DFT (PBEsol) gives V_N⁰ (site 3 of 3) in Hf3Zr3CN5 (P2/m) (24-atom supercell) a density of states within about 0.4 eV of the Fermi level of 0.300 states/eV per atom.
DFT (PBE) predicts that Ni2O3 (R-3c) has a volume of 9.1 Å³/atom.
DFT-LDA predicts that V_Cd⁰ in α-cadmium sulfate (Pmn21) (24-atom supercell) has a net spin moment of the cell of 2 μB and a largest spin moment on one atom of 0.328 μB.
PBE+D3(BJ) predicts that ordered InSe0.5S0.5 (P63mc) has a lowest optical phonon at the zone centre (negative if imaginary) of 19.74 cm⁻¹.
Experimentally, ZnTe (zincblende, F-43m) has an electron affinity of 3.53 eV. DFT (PBEsol) gives the zinc blende ZnTe (110) surface (film 4.3 angstroms in thickness) an electron affinity of 3.03 eV.
DFT (PBEsol) predicts that the CuSn4 (110) surface (Ccce) (film 5.6 angstroms in thickness) has a density of states within about 0.2 eV of the Fermi level of 0.408 states/eV per atom.
MACE-MPA-0 (machine-learned potential) predicts that HfTiNbN3 (Imm2) has a bulk modulus of 263 GPa.
DFT (PBEsol) gives the ZrNiSi2 (100) surface (Pmn21) (film 9.7 angstroms in thickness) (remark: doubtful: it includes the strain energy of another functional's geometry) a surface energy of 1.61 J/m2.
DFT (PBE) predicts that the (100) surface of LiFeAs (P4/nmm) (3.8 Å film) has a surface energy of 1.00 J/m2.
r2SCAN meta-GGA predicts that the Pb3SSe2 (11-20) surface (P-3m1) (film 6.5 angstroms in thickness) (remark: doubtful: it includes the strain energy of another functional's geometry) has a surface energy of 0.62 J/m2.
When bulk AgInS2 (Pna21) is measured, the band gap is 1.94 eV (powder, diffuse reflectance). HSE06@PBE predicts that the orthorhombic silver indium sulfide (010) surface (film 4.1 angstroms in thickness) has a theoretical smallest direct gap of 3.188 eV.
Experimentally, Si3N4 (amorphous) has an electron affinity of 2 eV. HSE06 hybrid DFT predicts that the (0001) surface of beta-Si3N4 (P63/m) (7.3 Å film) has an electron affinity of 3.43 eV.
DFT (PBE) gives Sn_Sb in half-Heusler ZrCoSb (substitution level 1/8) (remark: doubtful) a net spin moment of the cell of 0.322 μB and a largest spin moment on one atom of 0.027 μB.
DFT (PBEsol) predicts that AgCuIn4 (I422) has a volume of 20.3 Å³/atom.
r2SCAN meta-GGA gives Mg2CdZnSO3 (Pm) (remark: doubtful: it includes the strain energy of another functional's geometry) a formation energy of -1.90 eV/atom.
DFT (PBEsol) gives a (110)-oriented surface of cubic diamond (carbon) (5.0 Å film with H-terminated surfaces) an ionization energy of 3.49 eV.